Calculated properties

- ordered Hf0.5Ti0.5S2 (space group No. 10): PBE+D3(BJ) a-axis length 5.636 Å, b 3.492 Å, c-axis lattice parameter 6.037 Å, crystal density 4.955 g cm⁻³, mean distance to the closest neighbouring atom 2.449 Å, lattice parameter β (conventional cell) 90.04 °
- tetragonal tungstic oxide (100) (space group No. 130), thickness t = 10.5 Å: PBEsol electron affinity 7.18 eV; vs observed: WO3 (P21/c): electron affinity 6.4 eV
- GeSSe (space group No. 156), free-standing 2D crystal, number of layers: 4: PBE+D3(BJ) energy of cleavage 0.39 J/m^2
- gallium-I (010), thickness t = 7.8 Å: r2SCAN (remark: doubtful) density of states N(E) averaged over approximately E_F ± 0.2 eV 0.415 states/eV per atom
- ordered NbWS2.5Te1.5 (space group No. 8): r²SCAN+D3(BJ) (remark: doubtful) density of states N(E) averaged over approximately E_F ± 0.4 eV 0.448 states/eV per atom
- Au3Ag (space group C2/m), (010) surface, 7.2 Å film: PBEsol mean distance to the closest neighbouring atom 2.791 Å, slab thickness d between the centres of the outermost atoms 5.646 Å, minimum distance between any two atoms 2.774 Å
- K2ReI4Cl2 (space group No. 139): PBE (remark: doubtful: the cell and its end members may not have kept one structure) alloy formation enthalpy from the Fm-3m parent compounds K2ReI6 and K2ReCl6 7.950 meV per atom
- Ta2NbC3 (10-10) (space group No. 164), thickness t = 5.4 Å: PBEsol mean distance to the closest neighbouring atom 2.040 Å, slab thickness d between the centres of the outermost atoms 4.285 Å, minimum distance between any two atoms 2.009 Å
- Si3Ge2Sn (space group No. 156), lead replacing tin (next to 3 Ge and 1 Si), 25% Pb doping: PBEsol a-axis length 4.038 Å, c-axis lattice parameter 19.82 Å, avg. dopant–NN distance (4 neighbors) 2.612 Å, volumetric strain based on volume per atom 0.708 %
- FeB-type zirconium monogermanide (010), thickness t = 7.9 Å: LDA surface energy σ 1.85 J/m^2
- NiNbO4 (space group P2/c), (001) surface, 7.5 Å film: PBEsol magnetization M 0.17 Bohr magnetons per atom
- V (space group Im-3m), (110) surface, 6.4 Å film: PBEsol calculated energy band gap 0.00 eV; vs observed: bulk V (Im-3m): band gap 0 eV (a metal, no gap)